Simulation summary

* K10Na8Ge16O (P1): DFT-HSE06 atomic volume 30.7 Å3/atom
* monoclinic K₂C₂O₄·H₂O (#15): DFT-r2SCAN ΔH_f -1.51 eV atom⁻¹ [experiment: formation enthalpy = -1646 kJ/mol for K2C2H2O5 (powder, 298.15 K, solution calorimetry)]
* rhombohedral Al₃CuO₆ (#148): DFT-r2SCAN atomic volume 8.8 Å3/atom
* orthorhombic AlZnMn₂Cs₂As₄ (#21): DFT-r2SCAN G 21 GPa, E 51 GPa
* MnNi2Ag3 (Fd-3m): DFT-r2SCAN largest atom-resolved magnetic moment 3.54 μB, saturation magnetic polarisation J_s 0.58 T, magnitude of the spin polarization at the Fermi level 9 %, ferromagnetic stabilization energy relative to the lowest competing magnetic order 34 meV per magnetic atom
* rhombohedral Be₃W₂Si (#166): DFT-r2SCAN ΔH_f -0.27 eV atom⁻¹
* In2V3Cl8 (C2/m): DFT-HSE06 theoretical band gap E_g 2.39 eV
* rhombohedral Ta₃Y₄C₇ (#166): DFT-r2SCAN crystallographic density D_x 8.59 g cm⁻³, decomposition energy (negative if stable) 74 meV per atom, atomisation energy per atom 7.22 eV atom⁻¹, DOS at E_F 0.22 per eV per atom